According to hybrid DFT (HSE06), Rb2NiAs2 in Cmcm, no. 63 has a calculated Eg (direct) of 2.00 eV.
According to DFT (r2SCAN), ScAu2 in I4/mmm, no. 139 has a theoretical density of 13.27 g/cc, an energy relative to the most stable decomposition products of -94 meV atom⁻¹, an E_coh of 4.50 eV atom⁻¹ and a Fermi-level density of states of 0.34 per eV per atom.
According to r2SCAN+rVV10, AgHgAsSe3 in Cc, no. 9 has a theoretical density of 6.99 g/cc, an energy relative to the most stable decomposition products of 1 meV atom⁻¹ and an E_coh of 2.69 eV atom⁻¹.
At the DFT (r2SCAN) level, Mn2FeNi4Al in P4/mmm, no. 123 shows a V/N of 12 Å³/atom.
At the DFT (r2SCAN) level, La4PdO7 in C2/m, no. 12 shows a shear modulus of elasticity of 57 GPa and a modulus of elasticity of 148 GPa.
At the r2SCAN+rVV10 level, HfTeSe in C2/m, no. 12 shows an E_form of -1.3 eV atom⁻¹.
At the DFT (r2SCAN) level, LuZnSi in I41md shows a shear modulus of elasticity of 65 GPa and a modulus of elasticity of 160 GPa.
According to DFT (r2SCAN), RbTlBr3 in C2/m, no. 12 has a V/N of 35 Å³/atom.
According to DFT (r2SCAN), Rb2MnCoH6 in I4/mmm, no. 139 has a magnetic moment of 0.0 μB per atom.
According to r2SCAN+rVV10, HgGa2O4 in Fd-3m has an incompressibility of 181 GPa.
At the r2SCANh level, CdGaAlS4 in I-4, no. 82 shows a calculated Eg (direct) of 3.63 eV, a theoretical density of 3.53 g/cc and an energy relative to the most stable decomposition products of 1 meV atom⁻¹.
At the DD-r2SCANH level, Be2(SO4)F2 in I-42d shows a calculated band gap of 12.4 eV.
At the DFT (r2SCAN) level, ScTi3N5 in Cm, no. 8 shows a theoretical density of 4.18 g/cc and an E_coh of 6.40 eV atom⁻¹.
At the DFT (r2SCAN) level, Na2Ba2(O2)3 in I2_13, no. 199 shows a magnetic moment of 0.0 μB per atom.
According to hybrid DFT (HSE06), manganosite (manganese monoxide) has a redshift of the HSE06 gap Eg upon FM alignment of the moments of 1.65 eV and a HSE06 electronic gap with all magnetic moments aligned parallel of 1.25 eV.
At the DFT (r2SCAN) level, Eu2BN2Cl in R-3m, no. 166 shows an E_form of -1.7 eV atom⁻¹.
According to r2SCAN+rVV10, Tl2TeSe4 in Cmcm, no. 63 has a shear modulus of elasticity of 11 GPa and a modulus of elasticity of 29 GPa.
At the DFT (r2SCAN) level, Yb2Al3Sn3 in Pmmm, no. 47 shows an E_form of -0.4 eV atom⁻¹.
According to DFT (r2SCAN), Sr2Ac2Fe4O11 in P4/mmm has a V/N of 13 Å³/atom.
At the DFT-PBE level, TmIrPtB in P3_212, no. 153 shows a shear modulus of elasticity of 45 GPa and a modulus of elasticity of 123 GPa.
In the lab, BiTe (P-3m1) shows a formation enthalpy of -34 kJ/mol, or -0.1762 eV/atom (298 K, EMF of concentration cells). At the r2SCAN+rVV10 level, bismuth monotelluride in Fm-3m, no. 225 shows an E_form of -0.1 eV atom⁻¹.
According to DFT (r2SCAN), CrFe2GaGe2 in Amm2, no. 38 (remark: the magnetic order is undecided) has a magnetic moment of 0.0 μB per atom.
At the the RPA on formation and cohesion (on PBEsol's orbitals) level, Rh3Be4 in C2/m, no. 12 shows a formation energy E_f at the RPA level of -0.62 eV atom⁻¹ and a RPA cohesive energy of 4.76 eV atom⁻¹.
According to r2SCAN+rVV10, KMgSb in P4/nmm has a magnetic moment of 0.0 μB per atom.